DFT results

Within r2SCAN, Cu5Zn [P4/mmm, tetragonal] is found to have a phonon-limited resistivity at 300 K of 2.7 μΩ cm. Within r2SCAN, Ga2NAs [R3m] is found to have a phonon-limited resistivity at 300 K of 48.8 μΩ cm. Zn3Au2Y [P6/mmm, hexagonal] was studied in PBEsol, where its phonon-limited resistivity at 300 K equals 30.9 μΩ cm. Within r2SCAN, Pd2AuSn2 [P3m1] is found to have a phonon-limited resistivity at 300 K of 28.8 μΩ cm. Within r2SCAN, hexagonal osmium diboride is found to have a phonon-limited resistivity at 300 K of 47.8 μΩ cm. In experiments on OsB2 (orthorhombic, Pmmn), the resistivity is 36 μΩ cm (ceramic, 300 K, four-probe ac resistivity). Within PBEsol, MgZrCu [P4/nmm] (on the lattice of MgZrAg) is found to have a phonon-limited resistivity at 300 K of 21.1 μΩ cm. RhTi5 [P4/mmm, tetragonal] was studied in PBEsol, where its phonon-limited resistivity at 300 K equals 66.2 μΩ cm. AgPt2 [I4/mmm, tetragonal] was studied in r2SCAN, where its phonon-limited resistivity at 300 K equals 17.2 μΩ cm. Within r2SCAN, Nb4Ti [R-3m, rhombohedral] is found to have a phonon-limited resistivity at 300 K of 54.0 μΩ cm. GaNbTiC [P-3m1, trigonal] was studied in r2SCAN, where its phonon-limited resistivity at 300 K equals 31.8 μΩ cm. HfSc2Al [P4/mmm, tetragonal] was studied in PBEsol, where its phonon-limited resistivity at 300 K equals 39.5 μΩ cm. Within PBEsol, Pd2NiSn [P4/mmm] (remark: doubtful) is found to have a phonon-limited resistivity at 300 K of 52.6 μΩ cm. Ag3Pt [P4/mmm, tetragonal] was studied in PBEsol, where its phonon-limited resistivity at 300 K equals 3.4 μΩ cm. Mg2AuBaSi [I4mm, tetragonal] was studied in PBEsol, where its phonon-limited resistivity at 300 K equals 16.7 μΩ cm. ScIrAg6 [Fm-3m] was studied in r2SCAN, where its phonon-limited resistivity at 300 K equals 46.2 μΩ cm. AlCu [P2/m, monoclinic] was studied in r2SCAN, where its phonon-limited resistivity at 300 K equals 6.9 μΩ cm. Experimentally, AlCu (C2/m) has a resistivity of 11.4 μΩ cm. Within PBEsol, TiNi3Zn2 [P4/mmm] is found to have a phonon-limited resistivity at 300 K of 21.0 μΩ cm. Within PBEsol, CuPdPtHf [I-4m2, tetragonal] is found to have a phonon-limited resistivity at 300 K of 9.7 μΩ cm. Within PBEsol, CuCd3 [Pmm2, orthorhombic] (in the Ag3Cu lattice) is found to have a phonon-limited resistivity at 300 K of 3.3 μΩ cm. Within PBEsol, ZnRh2Ti [Pmmm, orthorhombic] is found to have a phonon-limited resistivity at 300 K of 19.5 μΩ cm. Ag2CuAl [P2/m] was studied in PBEsol, where its phonon-limited resistivity at 300 K equals 7.2 μΩ cm. Mo2RuNi [P4/mmm] was studied in PBEsol, where its phonon-limited resistivity at 300 K equals 12.9 μΩ cm. Within PBEsol, Pd2CuAl4 [P4/mmm] is found to have a phonon-limited resistivity at 300 K of 7.7 μΩ cm. Zn2Pt4La [I4/mmm, tetragonal] was studied in r2SCAN, where its phonon-limited resistivity at 300 K equals 30.0 μΩ cm.